| crystal | symmetry | case | method | remark | result | expt. |
|---|---|---|---|---|---|---|
| trigonal AlBNP | P3m1, #156 | -3% (0001) biaxial strain | DFT (PBEsol) | - | hole mass (harmonic mean over directions) 0.388 m_e; energy relative to the unstrained cell 30.07 meV/atom; mean in-plane stress, positive in tension -14.75 GPa | - |
| CdAs2 | I4122 | - | HSE06@PBE | - | calculated band gap 0.80 eV | band gap 1.0 eV (tetragonal) |
| monoclinic Sn₂CO₆ | C2, #5 | - | DFT (PBEsol) | doubtful | hole mass (harmonic mean over directions) 4.359 m_e | - |
| WVS3Te | Pmn21 | - | PBE+D3(BJ) | - | lattice constant a 3.245 Å; lattice constant b 5.590 Å; lattice constant c 12.37 Å; density 6.788 g/cm³; mean distance to the nearest neighbour 2.419 Å | - |
| wurtzite InN | P6₃mc, #186 | +1% (0001) biaxial strain | DFT (PBEsol) | - | strain normal to the (0001) plane -0.817 % | - |
| orthorhombic ordered Mg₀.₅Zn₀.₅O | Pmmn, #59 | - | DFT (PBEsol) | - | longest distance from Zn to its first shell of neighbours 2.146 Å | - |
| orthorhombic SrGa₂Al₂ | Imm2, #44 | - | LDA (VWN) | - | density of states within about 0.2 eV of the Fermi level 0.241 states/eV per atom | - |
| Au7Cu | C2/m | +1% biaxial strain in the (100) plane | DFT (PBEsol) | - | lattice constant a 9.860 Å; lattice constant b 5.810 Å; lattice constant c 5.016 Å; density 17.82 g/cm³; mean distance to the nearest neighbour 2.804 Å; shortest distance from Au to its first shell of neighbours 2.753 Å | - |
| tetragonal Ba₂ZrSnO₆ | P4/mmm, #123 | (001)-plane biaxial strain: +2.4%, cell clamped out of plane | DFT (PBEsol) | - | mean distance to the nearest neighbour 2.265 Å; shortest distance from Sn to its first shell of neighbours 2.047 Å; longest distance from Sn to its first shell of neighbours 2.133 Å | - |
| LiAgF2 | R-3m | - | GW (G0W0 from PBEsol) | - | calculated band gap 3.45 eV | - |
| trigonal Re₁₃FeB₆ | P3m1, #156 | - | DFT (PBE) | - | volume 11.9 Å³/atom | - |
| monoclinic AlB₇N₈ | Cm, #8 | under an applied pressure of 2 GPa | PBE+D3(BJ) | doubtful | hole mass (harmonic mean over directions) 1.096 m_e | - |
| tetragonal ordered Ba₀.₅Sr₀.₅TiO₃ | P4/mmm, #123 | (110)-plane biaxial strain: +3.6%, cell clamped out of plane | DFT (PBEsol) | - | calculated smallest direct gap 1.678 eV | Ba0.5Sr0.5TiO3 (alloy, Pm-3m): smallest direct gap 3.96 eV (film, optical transmittance) |
| Na2TaNbO6 | P4/mmm | +2.4% uniaxial strain along [110] | DFT-LDA | - | energy relative to the unstrained cell 5.158 meV/atom; uniaxial stress, positive in tension 5.774 GPa | - |
| monoclinic ordered HfSe₀.₅Te₁.₅ | Pm, #6 | - | r2SCAN meta-GGA | - | formation energy -1.13 eV/atom | - |
| rhombohedral Mg₂TiGeSe₆ | R3, #146 | - | MACE-MPA-0 (machine-learned potential) | - | volume 23.3 Å³/atom | - |